First-principles data

Fe2CuAgO4 in P-6m2 by SevenNet-l3i5 (machine-learned potential) -> volume 12 Å³ per atom
tungsten mononitride in Pnma by mBEEF -> volume 10 Å³ per atom; vs lab value: WN (P-6m2): volume 10.23 Å³/atom (diffraction)
Co3GeO4 in I-42m by HSE06 -> density of states within about 0.2 eV of the Fermi level 0.226 states/eV per atom, spin polarisation near the Fermi level -78.60 %, largest spin moment on one atom 2.395 μB
Mo4RuNb3 in P4/mmm by PBEsol -> volume 16 Å³ per atom
ordered VHfS2.5Se1.5 in Pm by rev-vdW-DF2 -> formation energy -1.2 eV per atom
BiKSTe in Cm by PBEsol -> energy relative to the R3m order with 33% unlike pairs 92.39 meV/atom
Ga2BN3 in Imm2, P = 7.5 GPa by GW (G₀W₀@HSE06) -> calculated band gap 4.5 eV
O1-nickel dioxide, initial symmetry C2/m by r²SCAN (remark: doubtful: it includes the strain energy of another functional's geometry) -> energy relative to the P-3m1 structure -2.51 meV/atom
SnCuPd2 in P4/mmm, P = 4 GPa by r²SCAN -> density of states within about 0.2 eV of the Fermi level 0.379 states/eV per atom, mean Fermi velocity 7.236 10⁵ m/s
C6H14AgN4O12 in P-1, +2% (001) biaxial strain by r2SCAN+D3(BJ) -> volume 9 Å³ per atom
Pd2TeSe3 in Pc, +1.5% biaxial strain in the (010) plane by rev-vdW-DF2 -> volume 22 Å³ per atom
HfAg2BaSe4 in I222 by PET-OMAD-S (machine-learned potential) -> lowest optical phonon at the zone centre (negative if imaginary) 23.90 cm⁻¹
Nb3GaC2 in P63/mmc by HSE03 -> density of states within about 0.4 eV of the Fermi level 0.242 states/eV per atom
FeCaSb2O6 in R3, cell parameters taken from CaFeBi2O6 by r²SCAN -> magnetic moment 0.4 μB per atom
Sn2AlCo2 in P-3m1 by PBEsol -> bulk modulus 139 GPa
TiNbV2Pd12 in I4/mmm by MACE-MPA-0 (machine-learned potential) -> formation energy -0.4 eV per atom